DFT results

With BLYP, we obtain for trigonal KPtS$_6$I (P312, no. 149) (on the lattice of KNiS6I) (remark: doubtful: the gap is so narrow that the bands may be crossed or inverted) a theoretical direct band gap of 0.160 eV.
In the lab, unstrained NiMn (Pm-3m) shows a volume of 13.23 Å³/atom (diffraction). With PBEsol, we obtain for B2 NiMn (Pm-3m) (-1.5% uniaxial strain along [111]) a V/N of 12 Å3/atom.
Calculations on Fe3Mn6GeSi2 (P-3m1) with MACE-MPA-0 (machine-learned potential) yield an isotropic shear modulus μ (Hill approximation) of 71.18 GPa, a VRH Young's modulus of 179.0 GPa, a C$_{11}$ of 256.5 GPa, a C$_{12}$ of 69.16 GPa, a C$_{13}$ of 41.89 GPa and a C$_{33}$ of 286.9 GPa.
Calculations on trigonal CoIr$_3$Ni$_2$Si$_3$ (P3m1, no. 156) with PBEsol yield a theoretical VBM–CBM gap of 0.0 eV.
With r2SCAN, we obtain for rhombohedral Ga$_2$O$_3$ (R3m, no. 160) a lowest ω$_{opt}$(Γ) (< 0 if imaginary) of 130.1 cm^-1.
Calculations on a sheet of MoTaS$_4$ with PBEsol yield a theoretical VBM–CBM gap of 0.0 eV.
With PET-OMat-S (machine-learned potential), we obtain for monoclinic Ag$_3$Cu$_3$Sn$_2$ (Pm, no. 6) (+2% uniaxial strain along [001]) an energy difference ΔE with respect to the unstrained lattice of 0.530 meV per atom and a σ$_{uniaxial}$ (tensile > 0) of 0.410 GPa.
Calculations on monoclinic ordered Cd$_{0.5}$Zn$_{0.5}$O (Cm, no. 8) (-4.5% biaxial strain in the (001) plane, other dimensions held) with r2SCAN yield an average nearest-neighbor distance of 1.972 Å, a distance from oxygen to the closest atom in its first coordination shell of 1.908 Å and a d$_{max}$ from O to its first coordination shell of 2.181 Å.
With PBEsol, we obtain for zinc-blende SiGe (F-43m) an orientationally averaged electronic relative permittivity ε$_r$,∞ of 15.04.
With PBE, we obtain for CoNi2GeAl2 (P4mm) (-1.2% uniaxial strain along [110]) a mean transverse strain ε$_{trans}$ of 0.416 %.
With PET-OMat-S (machine-learned potential), we obtain for tetragonal HfTiNbN$_3$ (I4mm, no. 107) a B$_0$ of 259 GPa.
Calculations on tetragonal Ba$_2$ZrSnO$_6$ (P4/mmm, no. 123) (+2% uniaxial strain along [110], other dimensions held) with rigid-ion Morse (force field) yield an energy difference ΔE with respect to the unstrained lattice of 5.146 meV per atom and a σ$_{uniaxial}$ (tensile > 0) of 5.507 GPa.
Calculations on Sn2PtSe6 (P-3m1) with PBE+D3(BJ) yield a V/N of 23 Å3/atom.
With PET-MAD-S 1.6 (machine-learned potential), we obtain for monoclinic ordered Ge$_2$PBr$_{0.5}$I$_{0.5}$ (Cm, no. 8) a V/N of 24 Å3/atom.
With PBE, we obtain for tetragonal GeSi$_5$ (I$\bar{4}$m2, no. 119) (-1% biaxial strain in the (110) plane) a V/N of 21 Å3/atom.
With LDA, we obtain for Sn3Pb2Si (P3m1) a density of states N(E) averaged over approximately E$_F$ ± 0.2 eV of 0.105 states/eV per atom.
With PBE, we obtain for orthorhombic Ru$_7$Ni$_3$ (Amm2, no. 38) (-1.6% biaxial strain in the (100) plane) a lattice parameter a of 4.289 Å, a unit-cell edge length b of 2.647 Å, a unit cell dimension c of 22.38 Å, a D$_{calc}$ of 11.55 g/cm³, an average nearest-neighbor distance of 2.550 Å and a distance from nickel to the closest atom in its first coordination shell of 2.454 Å.
Calculations on Al2PSb (P-4m2) with MACE-MPA-0 (machine-learned potential) yield a lowest ω$_{opt}$(Γ) (< 0 if imaginary) of 104.8 cm^-1.
Calculations on tetragonal MgGa$_2$GeN$_4$ (I$\bar{4}$, no. 82) (-0.75% biaxial strain in the (001) plane) with HSE06@PBE yield a theoretical VBM–CBM gap of 3.3 eV.
Calculations on α-NaAlO$_2$ (-0.5% uniaxial strain along [1-100]) with PBE yield an energy difference ΔE with respect to the unstrained lattice of 0.251 meV per atom and a σ$_{uniaxial}$ (tensile > 0) of -1.428 GPa.
With PBEsol, we obtain for cubic Ba$_2$TiSnO$_6$ (Fm$\bar{3}$m, no. 225) a lowest ω$_{opt}$(Γ) (< 0 if imaginary) of 120.2 cm^-1, an orientationally averaged electronic relative permittivity ε$_r$,∞ of 5.314, an orientationally averaged refractive index in the long-wavelength limit of 2.305 and an optical birefringence (extraordinary minus ordinary) of 0.000.
Calculations on orthorhombic CsMnPdF$_5$ (Imma, no. 74) with PBE+U yield a V/N of 18 Å3/atom.
Calculations on NbCl2Br2 (Cm) with optB88-vdW yield a theoretical VBM–CBM gap of 0.9 eV.
Calculations on trigonal TaTi$_2$C$_2$Si (P3m1, no. 156) with MACE-MPA-0 (machine-learned potential) (remark: without LO-TO splitting) yield a maximum zone-center phonon frequency (no LO-TO splitting) of 652 cm^-1.
With PBE+D3(BJ), we obtain for monoclinic ordered MoSeTe$_{0.25}$S$_{0.75}$ (Cm, no. 8) (+3% uniaxial strain along [100]) a d$_{max}$ from Se to its first coordination shell of 2.526 Å and a mean transverse strain ε$_{trans}$ of -0.250 %.
Calculations on tetragonal AgLaNb$_2$O$_7$ (I$\bar{4}$m2, no. 119) (at 2.5 GPa) with B3LYP yield a theoretical VBM–CBM gap of 2.5 eV.
With PBEsol, we obtain for orthorhombic GdPd (Cmcm, no. 63) (-1.5% uniaxial strain along [010], other dimensions held) a density of states N(E) averaged over approximately E$_F$ ± 0.2 eV of 0.739 states/eV per atom, an average electron speed at the Fermi level of 4.372 10⁵ m/s, a degree of spin polarisation around E$_F$ of -11.30 %, a maximum local spin moment of 6.837 μB, an energy difference ΔE with respect to the unstrained lattice of 2.260 meV per atom and a σ$_{uniaxial}$ (tensile > 0) of -2.116 GPa.
In the lab, W (Im-3m) shows a volume of 15.85 Å³/atom (diffraction). With PBE, we obtain for face-centered cubic W a V/N of 16 Å3/atom.
Calculations on monoclinic ordered AlSb$_{0.25}$P$_{0.25}$As$_{0.5}$ (Pm, no. 6) (+1.5% uniaxial strain along [001], other dimensions held) with GFN1-xTB (tight binding) (remark: without LO-TO splitting) yield a maximum zone-center phonon frequency (no LO-TO splitting) of 400 cm^-1.
Calculations on cubic ThB$_{12}$ (Fm$\bar{3}$m, no. 225) (at 5 GPa) with SevenNet-l3i5 (machine-learned potential) yield a lowest ω$_{opt}$(Γ) (< 0 if imaginary) of 159.7 cm^-1.
Calculations on rhombohedral SrLa (R$\bar{3}$m, no. 166) with AM05 yield an isotropic aggregate V$_P$ of 2.833 km s⁻¹, a shear sound speed (polycrystalline) of 1.539 km s⁻¹ and an elastic-constant Debye temperature T$_D$ of 147.0 K.
Calculations on NdFe2In9 (P6/mmm, No. 191) with PBE yield a lattice parameter a of 9.119 Å and a unit cell dimension c of 3.877 Å.